Within PET-MAD-S 1.6 (machine-learned potential), NaLuPo2 [R-3m] is found to have a volume of 32.3 Å³ per atom. α-PbO [P4/nmm] (+3% uniaxial strain along [001]) was studied in r2SCAN+rVV10, where its volume equals 20.3 Å³ per atom. In experiments on unstrained PbO (P4/nmm), the volume is 19.63 Å³/atom (78 K, diffraction). Mn6N [P-31m] (+1.6% biaxial strain parallel to (0001)) was studied in HSE06, where its volume equals 9.6 Å³ per atom. Within MACE-MPA-0 (machine-learned potential), D022 VPd3 (+2% biaxial strain parallel to (001)) is found to have a volume of 15.1 Å³ per atom. As measured, unstrained VPd3 (I4/mmm) has a volume of 14.34 Å³/atom (diffraction).